First-principles data

Task: estimate the DD-RSH-CAM+SOC result for Li2AgBiBr6 (space group R3) (in the unit cell of Li2AgBiCl6).
Answer: theoretical lowest direct bandgap 3.667 eV

Task: estimate the BEEF-vdW result for Ta2Ru (space group I4/mmm).
Answer: basal-plane ρλ 7.077 10⁻¹⁶ Ω m² and bulk resistivity × MFP, c direction 11.60 10⁻¹⁶ Ω m²

Task: estimate the DFT (r2SCAN) result for BaRhCoAs2 (space group I-4m2).
Answer: formation energy per atom -0.75 eV/atom

Q: What does LDA (VWN) give for delta-WC?
A: The theoretical band-gap energy is 0.00 eV.
As measured, WC (P-6m2) has a band gap of 0 eV (a metal, no gap).

Task: estimate the MS1 result for TiTa2Mn (space group P4/mmm).
Answer: mean atomic volume 15.6 Å³/atom

Task: estimate the MACE-MPA-0 (machine-learned potential) result for Li2AgPS4 (space group I-42m).
Answer: softest optical mode frequency at q = 0 (negative if unstable) 49.10 1/cm

Task: estimate the DFT (r2SCAN) result for NaInGeO4 (space group I-4) (remark: without LO-TO splitting).
Answer: highest-frequency Γ mode without LO–TO splitting 802 1/cm

Task: estimate the hybrid DFT (HSE06) result for CaLaPdAg (space group F-43m).
Answer: average DOS within approximately ±0.2 eV of the Fermi level 0.551 states/eV per atom, average Fermi velocity 5.804 10⁵ m/s, Hill shear modulus 20.23 GPa, Hill-averaged Young's modulus 53.95 GPa, elastic constant C11 83.38 GPa and elastic constant C12 39.31 GPa

Task: estimate the PBEsol+DMFT result for RuCo2Ni2 (space group R-3m) (+0.8% equibiaxial strain in (0001)).
Answer: largest local d moment surviving at long times in the paramagnet 1.013 μ_B, largest instantaneous d-electron local moment 1.704 μ_B and QP mass enhancement 2.390

Q: What does MACE-MPA-0 (machine-learned potential) give for LiZnPO4 (space group I-4) (uniaxial [100] strain of -1%)?
A: The mean atomic volume is 12.4 Å³/atom.
Experiment gives unstrained LiZnPO4 (Cc) a volume of 12.02 Å³/atom (diffraction).

Q: What does hybrid DFT (HSE06) give for La2Sc2Sn2N (space group I4/mmm)?
A: The formation energy per atom is -1.24 eV/atom.

Q: What does DFT (r2SCAN) give for elpasolite Na2LiAlH6?
A: The mean atomic volume is 9.7 Å³/atom.

Q: What does DFT (PBEsol) give for NiAs-type TiAs (shear strain of +4.5% between the [11-20] and [1-100] directions)?
A: The theoretical band-gap energy is 0.00 eV.

Q: What does DFT (r2SCAN) give for Lu3AgO6 (space group P2/m)?
A: The effective mass of electrons is 1.00 m_e.

Task: estimate the DFT (PBEsol) result for Ag2InAlSe4 (space group I-4).
Answer: formation energy per atom -0.47 eV/atom

Task: estimate the DFT (PBEsol) result for Fe4GaAlSn2 (space group Pmmm).
Answer: polycrystalline longitudinal sound velocity 5.933 km/s, aggregate shear-wave velocity VS 3.315 km/s and Debye temperature from elastic constants 466.4 K